CCl2Lu2 (space group R-3m, No. 166), at 3 GPa by N12-SX → calculated smallest direct gap 1.534 eV
Mg3ZnO4 (space group C2/m), at 3 GPa by HSEsol → calculated smallest direct gap 5.686 eV
SrSc2Se4 (space group Fd-3m), on the lattice of SrLu2Se4 by DFT-HSE06 → calculated smallest direct gap 2.712 eV
F4H2KTl (space group I422, No. 97) by vdW-DF2 → calculated smallest direct gap 5.239 eV
FIrS (space group P3m1, No. 156), at 6 GPa by HSE06+D3 → calculated smallest direct gap 3.191 eV
AuInTe2 (space group P1, No. 1) by DSH → calculated smallest direct gap 1.681 eV
CdGa2Te2Se2 (space group C2) by DFT-HSE06 → calculated smallest direct gap 1.904 eV
AlSSi (space group R-3m, No. 166) by DFT-HSE06 → calculated smallest direct gap 2.198 eV
CdGa4P4Se (space group R3m, No. 160), +1% uniaxial strain along [0001] by GW (G₀W₀@PBE) → calculated smallest direct gap 1.993 eV
Al3AsP2 (space group C222, No. 21) by MN12-L → calculated smallest direct gap 1.808 eV
ordered BeSe0.5Te0.5 (space group I-42d, No. 122) by SCAN+rVV10 → calculated smallest direct gap 2.497 eV
Cl6SiTl2 (space group Fm-3m, No. 225) by N12 → calculated smallest direct gap 3.627 eV
KNaTiF6 (space group P312), +1% biaxial strain in the (10-10) plane by DD-RSH-CAM → calculated smallest direct gap 12.60 eV
BiLaO2S (space group I4mm, No. 107) by DFT-PBEsol → calculated smallest direct gap 1.996 eV
cubic AsB, -1% uniaxial strain along [001] by GW (G₀W₀@PBEsol) → calculated smallest direct gap 3.992 eV [experimental value: unstrained AsB (F-43m): smallest direct gap 4.12 eV (298 K, ellipsometry)]
Hg3MgS2Te2 (space group Pm, No. 6), -0.8% biaxial strain in the (001) plane by DFT-HSE06 → calculated smallest direct gap 0.385 eV
ordered In0.2Ga0.8P (space group R3m, No. 160) by r2SCAN+SOC → calculated smallest direct gap 1.491 eV
half-Heusler AsIrZr by HSE12 → calculated smallest direct gap 1.328 eV
BaBr2MgO2Pb (space group Cm, No. 8) by revM06 → calculated smallest direct gap 5.523 eV
AuCuS (space group Cmcm, No. 63), on the lattice of AgCuS by DFT-HSE06 → calculated smallest direct gap 1.393 eV
AlInN3Sc (space group P3m1, No. 156), -0.75% uniaxial strain along [1-100] by TASK → calculated smallest direct gap 3.071 eV
Mg2SeTe (space group R-3m), -1.6% biaxial strain in the (0001) plane by PBEsol+D3(BJ)+SOC (remark: doubtful: the gap is so narrow that the bands may be crossed or inverted) → calculated smallest direct gap 0.950 eV
ordered Cs1.5Rb0.5Te (space group P-4m2, No. 115), -0.75% biaxial strain in the (001) plane by DFT-PBEsol → calculated smallest direct gap 1.868 eV
LiSr2CuO4 (space group P4/mmm), on the lattice of LiSr2AgO4 by r2SCAN+D4 → calculated smallest direct gap 0.901 eV
AlAsGa4Sb4 (space group I-4m2, No. 119) by r2SCAN+SOC → calculated smallest direct gap 0.352 eV
AsCuSeSi (space group R3m, No. 160) by DFT-HSE06 (remark: doubtful) → calculated smallest direct gap 0.244 eV
chalcopyrite ZnSnAs2 (space group I-42d) by PBE0 → calculated smallest direct gap 1.288 eV [experimental value: band gap 0.59 eV (single crystal)]
Ge6SSeTe4 (space group P3m1, No. 156), -2% biaxial strain in the (0001) plane by DFT-HSE06 → calculated smallest direct gap 0.940 eV
HKSn (space group Ama2, No. 40) by MN15-L → calculated smallest direct gap 0.342 eV
cubic Br3CaCs by GW (G₀W₀@LDA) → calculated smallest direct gap 6.720 eV
SrSO4 (space group I41/amd), on the lattice of CaSO4 by DFT-HSE06 → calculated smallest direct gap 8.591 eV
CaMg2Sb2 (space group P-3m1, No. 164), at 8 GPa by GW (G₀W₀@PBE) → calculated smallest direct gap 2.081 eV